With hybrid DFT (HSE06), we obtain for TaW3Mo4 (space group Pmmm) ((100)-plane biaxial strain: -0.75%) a computed bandgap of 0.0 eV.
With AM05, we obtain for CaCuAl (space group I4/mmm) a computed bandgap of 0.0 eV.
With PBEsol+SOC, we obtain for Sc2CdGa3 (space group P3m1) a computed bandgap of 0.0 eV.
With AM05, we obtain for TaTiRu10 (space group Imm2) a computed bandgap of 0.0 eV.
With HISS, we obtain for Hg2Cd3S4Se (space group R3m) (+1% biaxial strain in the (0001) plane) a computed bandgap of 1.2 eV.
Calculations on CaAg2SiTe4 (space group I-42m) with PBEsol0 yield a computed bandgap of 2.5 eV.
With HSE12s, we obtain for MoP (space group P-6m2) (+4.5% [0001]/[11-20] shear strain) a computed bandgap of 0.0 eV. Measurements on unstrained MoP (P-6m2) find a band gap of 0 eV (a metal, no gap).
Calculations on AgInTe2 (space group I-42m) (+1% biaxial strain in (110), no Poisson relaxation) with GW (G0W0@r2SCAN) yield a computed bandgap of 1.8 eV. In the lab, unstrained AgInTe2 (I-42d) shows a band gap of 0.95 eV (photoconductivity).
With DD-RSH-CAM, we obtain for CsLu2F7 (space group Cmmm) a computed bandgap of 12.7 eV.
Calculations on KLiMgTe2 (space group I-4m2) with hybrid DFT (HSE06) yield a computed bandgap of 3.0 eV.
With HISS, we obtain for Zn2Sn2As3Sb (space group C2) a computed bandgap of 0.9 eV.
Calculations on Y2Pt3RhAl2 (space group P3m1) with hybrid DFT (HSE06) yield a computed bandgap of 0.0 eV.